Task: estimate the PBE result for AlTaO4 (aluminum orthotantalate) (C2/m) ([010] axis strained by +4.5%, remaining dimensions unchanged).
Answer: mean distance to the nearest neighbour 1.892 Å, shortest distance from Al to its first shell of neighbours 1.842 Å and longest distance from Al to its first shell of neighbours 2.041 Å

Q: What does r²SCAN give for LiSbSe2 (Cm) (remark: without LO-TO splitting)?
A: The highest zone-center phonon is 233 cm⁻¹.

Task: estimate the WC result for WMoO6 (P4/mmm) (remark: doubtful).
Answer: density of states within about 0.2 eV of the Fermi level 0.073 states/eV per atom

Q: What does r²SCAN give for Ag2CuSn (Pmm2) (-1% uniaxial strain along [001])?
A: The volume is 17.3 Å³ per atom.

Task: estimate the GFN1-xTB (tight binding) result for B7N4P3 (R3m) (-0.75% biaxial strain in the (0001) plane).
Answer: energy relative to the unstrained cell 1.640 meV/atom and mean in-plane stress, positive in tension -4.211 GPa

Task: estimate the PBEsol result for willemite-II trisilicon tetranitride (-2% uniaxial deformation along [111]).
Answer: lowest optical phonon at the zone centre (negative if imaginary) 270.3 cm⁻¹

Q: What does rigid-ion Morse (force field) give for NiO (nickelous oxide) (F-43m)?
A: The shear modulus (Hill average) is 33.75 GPa, the Young's modulus (Hill average) is 93.88 GPa, the elastic constant C11 is 160.4 GPa, the elastic constant C12 is 135.0 GPa, the elastic constant C44 is 63.27 GPa and the Poisson's ratio (Hill average) is 0.391.
Measurements on NiO (Fm-3m) find a shear modulus of 84 GPa (298 K, fully dense) and a Young's modulus of 220 GPa (298 K, fully dense). Measurements on NiO (trigonal, R-3m) find a Poisson's ratio of 0.278 (single crystal, 296 K, Hill average from single-crystal constants, ultrasonic pulse).

Task: estimate the PET-MAD-S 1.6 (machine-learned potential) result for LiPbAs (P42/mmc).
Answer: formation energy -0.26 eV per atom

Q: What does EAM (force field) give for FeCo3PdNi3 (P-4m2) (-1.2% uniaxial deformation along [001])?
A: The volume is 11.6 Å³ per atom.

Task: estimate the WC result for HfZrO4 (hafnium zirconate) (Cmmm) (-1.6% uniaxial deformation along [001]).
Answer: computed smallest direct gap 3.592 eV

Q: What does PBE give for rock salt NaCl?
A: The volume is 22.9 Å³ per atom.
In the lab, it shows a volume of 21.99 Å³/atom (293 K, diffraction).

Task: estimate the PBE result for Mg3ZnSi2O8 (R-3m) (under biaxial strain of +2.4% in the (0001) plane).
Answer: electron effective mass 0.34 electron masses